First-principles data

Cs₂K₂HgAs₂ [R3̄m], neutral Cs-on-K antisite defect, calculated in a cell of 28 atoms / HSE / calculated widest gap near the Fermi level 1.287 eV / calculated gap between filled and empty levels 1.287 eV
ZnGeSbAs [I2₁2₁2₁] / MACE-MPA-0 (machine-learned potential) / energy of formation -0.06 eV/atom
AlB2-type gadolinium diboride, (112̄0) facet, d_slab = 6.5 Å / HSE / calculated band gap 0.00 eV
ZnIn₃AsTe₄ [P1], Zn-site Sb, 1/4 substitution / GAM (remark: doubtful: it includes the strain energy of another functional's geometry) / substitution energy 1.92 eV
Zr₂NbPt₉ [P4/mmm], neutral Pt vacancy defect (site 3 of 4), 24 atoms per supercell, pure elements as reference / r2SCAN+rVV10 / defect formation energy 2.29 eV
hexagonal dilithium peroxide, Li-site K (site 2 of 2), 1/16 substitution / r2SCAN+D4 / substitution energy 4.15 eV
SrMg2As2 [P-3m1], (10-11) surface, 13.5 Å film / rSCAN / ionization energy 4.05 eV
Ca₂Pt₂In [C2/c] / r²SCAN / lattice constant a 10.10 Å / lattice constant b 5.687 Å / lattice constant c 8.139 Å / β of the conventional cell 104.6 °; vs experiment: a = 10.043, b = 5.689, c = 8.131 Å (X-ray powder and single-crystal diffraction, on the paper's own axes)
Zr₃As₂ [Pnma] / r2SCAN+D3(BJ)-ATM / density of states within about 0.4 eV of the Fermi level 0.499 states/eV per atom
MgCd₄Se₂Te₃ [Cm], (010) facet, d_slab = 6.7 Å / r²SCAN / ionization energy 5.74 eV
Co₂NbGe₂ [I4/mmm] / HSE / elastic Debye temperature 440.8 K
Fe3Sn2Ge [P6/mmm], As substituting for Ge, 1 in 6 / GGA-PBEsol (remark: not the ground state) / substitution energy 0.28 eV